First-principles data

The (11-20) facet of PbSnSSe (R3m) (4.2 Å film) was studied in vdW-DF-cx, where its IP equals 4.63 eV.
Ni2In3 (P-3m1) was studied in SevenNet-l3i5 (machine-learned potential), where its atomic volume equals 18.2 Å^3/atom. Experimentally, it has a volume of 17.65 Å³/atom (diffraction).
Within DFT (PBEsol), the neutral V_Se defect in a sheet of TiSSe (36-atom cell) (remark: doubtful) is found to have a vacuum work function of 5.27 eV.
Within DFT (PBEsol), Cs2AgInBr2Cl4 (I4/mmm) is found to have a formation energy of -1.39 eV/atom.
Within DFT (PBEsol), the (101) surface of RhPb2 (I4/mcm) (6.6 Å film) is found to have an average DOS within approximately ±0.2 eV of the Fermi level of 0.565 states/eV per atom.
Within DFT-LDA, O substituting for N (next to 2 Al and 4 Sc) in YSc2AlN4 (Pmmm) (1 in 16) is found to have a theoretical occupied-unoccupied gap of 0.000 eV.
The (11-20) facet of InGaSbAs (R3m) (6.5 Å film) was studied in PBE+D3(BJ), where its theoretical VBM–CBM gap equals 0.21 eV.
The S_N defect (site 1 of 3) in Hf6CN5 (P-3m1) (1 in 15) was studied in MACE-MPA-0 (machine-learned potential), where its substitution energy equals 1.95 eV.
Within DFT (PBE), Ta2NbGe6 (C222) is found to have a mean interatomic distance between niobium and its 10 nearest neighbouring atoms of 2.810 Å.
GeSiO4 (P21) was studied in optB86b-vdW, where its theoretical direct band gap equals 4.372 eV.
Within HSEsol, a sheet of SnPtSe4 (C2/m) (2 layers) is found to have an IP of 6.01 eV.
Within DFT (PBEsol), the neutral V_Co defect in CoPdTe4 (P2/m) (24-atom cell, from the pure elements) (remark: doubtful: it includes the strain energy of another functional's geometry) is found to have an energy of formation of 0.72 eV.
Within PET-OMAD-S+D3(BJ) (machine-learned potential), the (10-10) facet of α-disodium disulfide (4.4 Å film) is found to have an E_surf of 0.68 J m⁻².
A neutral O vacancy in CsInO2 (P63/mmc) (32-atom cell, from the pure elements) was studied in MACE-MPA-0 (machine-learned potential), where its energy of formation equals 4.38 eV.
Within PBE+D3(BJ), NbWSe4 (Cm) is found to have a mean layer spacing of 6.211 Å.
Within r2SCAN meta-GGA, the (010) facet of barium diazenide (BaN2) (C2/c) (6.5 Å film) is found to have an average DOS within approximately ±0.2 eV of the Fermi level of 0.531 states/eV per atom.
A sheet of BiSbSe2Te (R3m) (2 layers) was studied in r2SCAN+D3(BJ), where its theoretical VBM–CBM gap equals 0.52 eV. When bulk BiSbSe2Te (phase not stated) is measured, the band gap is 0.3 eV (single crystal, approximate, bulk gap of topological insulator).
Within MACE-MPA-0 (machine-learned potential), PdPt5Ga2 (I4/mmm) is found to have a θD from elastic constants of 260.6 K.
Within PET-OMat-S (machine-learned potential), the neutral V_O defect (site 1 of 2) in niobium(IV) oxide (NbO2) (I41/a) (24-atom cell, Nb-rich) is found to have an energy of formation of 1.79 eV.
Within PBE+D3(BJ), the Bi_S defect (site 1 of 6) in WMo3S6Se2 (Pm) (8.33% Bi) is found to have a unit cell dimension a of 5.526 Å, a lattice constant b of 3.192 Å, a lattice parameter c of 12.53 Å, a mean distance between the dopant and its 3 nearest neighbours of 2.870 Å and an atomic volume change ΔΩ/Ω0 of 2.867 %.
NaCl-type baria was studied in WC, where its theoretical direct band gap equals 2.071 eV. As measured, it has a smallest direct gap of 3.98 eV (NaCl type, single crystal, 2 K, direct gap at X point).
Sr3HfTa2O9 (Cmmm) was studied in MACE-MPA-0 (machine-learned potential), where its modulus of rigidity (Hill average) equals 73.79 GPa, its E_VRH equals 193.1 GPa, its ω_max(Γ) of the simulation cell equals 634.9 cm^-1, its Voigt-Reuss-Hill Poisson ratio ν_VRH equals 0.308, its polycrystalline longitudinal elastic wave velocity vl equals 5.887 km s⁻¹ and its transverse sound velocity vt of the polycrystalline aggregate equals 3.100 km s⁻¹.
A free-standing 2D crystal of Sc4Sb4Se8Te3S was studied in DFT (PBEsol), where its average distance from each atom to its closest neighbor equals 2.721 Å, its separation of the outermost nuclei along the surface normal equals 6.750 Å, its unit cell dimension a equals 7.915 Å, its mean interatomic distance between tellurium and its 3 nearest neighbouring atoms equals 2.809 Å and its mean interatomic distance between sulfur and its 3 nearest neighbouring atoms equals 2.472 Å.
The Bi_Se defect in Zn2SeTe (R3m) (25% Bi) was studied in revPBE (remark: doubtful), where its total spin magnetic moment of the cell equals 0.003 Bohr magnetons and its maximum local spin moment equals 0.001 Bohr magnetons.